monoclinic Ag-Cu-Sn compound AgCu5Sn2 (Pm) ((001) in-plane biaxial strain of +0.5%) was studied in RPBE, where its D(E) averaged from about 0.2 eV below to about 0.2 eV above E_F equals 0.262 states/eV per atom.

ZrV4N5 (R-3m) was studied in AM05, where its D(E) averaged from about 0.2 eV below to about 0.2 eV above E_F equals 0.685 states/eV per atom.

InGe (I-4m2) was studied in PBE, where its D(E) averaged from about 0.2 eV below to about 0.2 eV above E_F equals 0.490 states/eV per atom and its average v_F equals 10.47 10⁵ m/s.

Within PBE, wüstite (iron monoxide) (starting from the R-3m structure) is found to have a D(E) averaged from about 0.2 eV below to about 0.2 eV above E_F of 0.680 states/eV per atom, a spin polarization near E_F of -99.42 %, a maximum local spin moment of 3.618 μB and a total energy with respect to the NaCl-type structure of 0.03 meV per atom. In the lab, FeO (Fm-3m) shows an ordered moment of 4.03 μB (for Fe, for the composition Fe₀.₉₉O, at 8 K, by neutron diffraction, on a powder).

Within PBEsol, cubic palladium (Fm-3m) is found to have a D(E) averaged from about 0.2 eV below to about 0.2 eV above E_F of 2.131 states/eV per atom, an average v_F of 2.935 10⁵ m/s, a shear modulus (VRH average) of 58.22 GPa, an aggregate Young's modulus Y (VRH) of 159.6 GPa, an elastic constant C11 of 248.4 GPa and an elastic constant C12 of 183.5 GPa. Experimentally, it has a shear modulus of 44.1 GPa (polycrystal, 293 K), a Young's modulus of 121 GPa (isotropic mean value), a C11 of 221 GPa (fcc, single crystal) and a C12 of 176 GPa (cubic, single crystal).

orthorhombic Sn2NF4I (Pmmm) was studied in r2SCAN, where its D(E) averaged from about 0.2 eV below to about 0.2 eV above E_F equals 0.616 states/eV per atom.

Within PBE, rhombohedral cadmium tin diphosphide (R3m) (uniaxial strain ∥ [0001]: +1.5%) is found to have a D(E) averaged from about 0.2 eV below to about 0.2 eV above E_F of 0.137 states/eV per atom, an average v_F of 3.202 10⁵ m/s, a strain energy of 1.525 meV per atom and an applied uniaxial stress (σ > 0 for tension) of 1.172 GPa.

Within PBEsol, TiSi (Pm-3m) is found to have a D(E) averaged from about 0.2 eV below to about 0.2 eV above E_F of 1.556 states/eV per atom, an average v_F of 2.569 10⁵ m/s and a relative total energy (Pnma phase taken as zero) of 504.7 meV per atom.

Within r²SCAN+rVV10, W2TiGeSi5 (I4mm) is found to have a D(E) averaged from about 0.2 eV below to about 0.2 eV above E_F of 0.218 states/eV per atom.

Within LDA, Ti2SiGe (Pmmm) (+3.38% shear strain between [001] and [010]) is found to have a D(E) averaged from about 0.2 eV below to about 0.2 eV above E_F of 0.558 states/eV per atom, a strain energy of -1.647 meV per atom and a τ_shear of -0.800 GPa.

hexagonal cobalt monotelluride (P63/mmc) was studied in PBEsol (remark: doubtful), where its D(E) averaged from about 0.2 eV below to about 0.2 eV above E_F equals 0.921 states/eV per atom and its average v_F equals 3.021 10⁵ m/s.

HfTaC2 (P4/mmm) was studied in rSCAN, where its D(E) averaged from about 0.2 eV below to about 0.2 eV above E_F equals 0.251 states/eV per atom and its average v_F equals 8.565 10⁵ m/s.

Within revPBE+D3(BJ), trigonal Au-Bi-In-Sn compound Au3Bi3In2Sn (P3m1) is found to have a D(E) averaged from about 0.2 eV below to about 0.2 eV above E_F of 0.427 states/eV per atom.

rhombohedral Zr2NO (R-3m) was studied in PW91, where its D(E) averaged from about 0.2 eV below to about 0.2 eV above E_F equals 0.385 states/eV per atom and its average v_F equals 7.129 10⁵ m/s.

trigonal WNbS3Se (P3m1) ((0001) in-plane biaxial strain of +1%) was studied in PBE+D3(BJ), where its D(E) averaged from about 0.2 eV below to about 0.2 eV above E_F equals 0.457 states/eV per atom, its strain energy equals 2.541 meV per atom and its ⟨σ_∥⟩ (tension positive) equals 2.446 GPa.

Within r2SCAN, CsCl-type RuSi (Pm-3m) (-3% uniaxial strain along [001]) (remark: doubtful) is found to have a D(E) averaged from about 0.2 eV below to about 0.2 eV above E_F of 0.111 states/eV per atom.

Within rSCAN, cubic titanium(II) hydride (Fm-3m) (in the ZrH2 lattice) is found to have a D(E) averaged from about 0.2 eV below to about 0.2 eV above E_F of 0.718 states/eV per atom and an average v_F of 1.675 10⁵ m/s.

monoclinic hafnium zirconium nitride Hf2Zr3N5 (C2/m) (applied [001]–[010] shear of +3%) was studied in PBEsol, where its D(E) averaged from about 0.2 eV below to about 0.2 eV above E_F equals 0.320 states/eV per atom, its strain energy equals 6.680 meV per atom and its τ_shear equals 6.156 GPa.

Within revPBE, CaCu5-type Pt5Nd is found to have a D(E) averaged from about 0.2 eV below to about 0.2 eV above E_F of 3.396 states/eV per atom, a spin polarization near E_F of 78.92 % and a maximum local spin moment of 3.224 μB.

trigonal TaSiC2 (P3m1) was studied in SCAN, where its D(E) averaged from about 0.2 eV below to about 0.2 eV above E_F equals 0.454 states/eV per atom and its average v_F equals 3.417 10⁵ m/s.

L12 Au3Pt was studied in PBEsol (remark: doubtful: the k-mesh, or the interpolation on it, may be too coarse), where its D(E) averaged from about 0.2 eV below to about 0.2 eV above E_F equals 0.473 states/eV per atom and its average v_F equals 6.850 10⁵ m/s.

MoTaSe4 (P-6m2) was studied in LDA, where its D(E) averaged from about 0.2 eV below to about 0.2 eV above E_F equals 0.442 states/eV per atom.

tetragonal rubidium indium copper nitride RbInCuN2 (P-4m2) was studied in PBE, where its D(E) averaged from about 0.2 eV below to about 0.2 eV above E_F equals 0.920 states/eV per atom, its maximum local spin moment equals 0.000 μB and its spin polarization near E_F equals -92.84 %.

alpha-tin(II) oxide (P4/nmm) ((001) in-plane biaxial strain of -0.8%) was studied in LDA, where its D(E) averaged from about 0.2 eV below to about 0.2 eV above E_F equals 0.066 states/eV per atom, its strain energy equals 1.339 meV per atom and its ⟨σ_∥⟩ (tension positive) equals -1.552 GPa.